Simulation summary

compound & space group & case & theory & remark & volume [Å^3/atom] & experimental value \\
\hline
ScHfIn & P4/nmm, tetragonal & - & PBEsol & - & 22.9 & - \\
Ba2BiBr & R-3m, rhombohedral & - & r2SCAN & - & 43.6 & - \\
double perovskite Ba2NiOsO6 & - & - & PBEsol & - & 12.7 & Ba2NiOsO6 (P-3m1): volume 13.36 Å³/atom (diffraction) \\
UPt2Ge2 & P4/nmm, tetragonal & - & r2SCAN & - & 18.6 & - \\
BaBiF6 & R-3m, rhombohedral & - & r2SCAN & - & 16.2 & - \\
ZrP2O6H2 & P-3m1, trigonal & -1.6% biaxial strain in the (0001) plane & rev-vdW-DF2 & - & 12.6 & unstrained ZrP2O6H2 (P-3m1): volume 12.89 Å³/atom (diffraction) \\
Ga9SnBi2 & P4/mmm, tetragonal & - & PET-OMat-S (machine-learned potential) & doubtful: it relaxed to a cell whose proportions differ from the given one's by over 8% & 23.0 & - \\
Sc6WO12 & R-3 & - & PET-OMAD-S+D3(BJ) (machine-learned potential) & - & 11.0 & volume 11.64 Å³/atom (diffraction) \\
ordered Mg0.4Cd0.4Zn0.2S & Imm2, orthorhombic & - & r2SCAN & - & 23.0 & - \\
CdZn2BiSb & P-3m1 & -0.5% biaxial strain in the (0001) plane & r2SCAN & - & 24.9 & - \\
V4GaGeC2 & P-6m2, hexagonal & - & PBEsol & - & 11.6 & - \\
YCo2Si2 & I4/mmm, tetragonal & at 5 GPa & OFR2 & - & 13.8 & - \\